Crystal	Symmetry	System	Method	Atomic volume [Å³ per atom]	measured
O6 Ru1 Ta1 Ti1	P42nm	-1% biaxial strain parallel to (001)	PBEsol	10.8	-
Ge2 Ir1 Ni2 Pd1	P-6m2	-	rVV10	14.1	-
L12 CrPt3	-	-	rev-vdW-DF2	14.7	volume 14.52 Å³/atom (diffraction)
As2 Hg4 Sr1	R-3m	-	r2SCAN	25.5	-
Ta4AlPb	I422	-	r2SCAN+SOC	18.6	-
Ag5SbO4Te	P4/nmm	-	SevenNet-l3i5 (machine-learned potential)	18.9	-
C4 Pb1 Si4 Sn1	Cm	-	r2SCAN	13.8	-
Bi2 Fe1 Zr6	P-62m	-	HSE06	21.8	-
Pd4MnNi4	I4/mmm	-	PBEsol	12.6	-
Fe2Si	P4/mmm	spins alternating (110) planes	PBEsol	10.3	-
C2H6Cl5SeTa	Cmc21	-	rVV10	17.0	-
Ge2 Se3 Sn4 Te3	P2/m	at 2 GPa	r2SCAN	26.8	-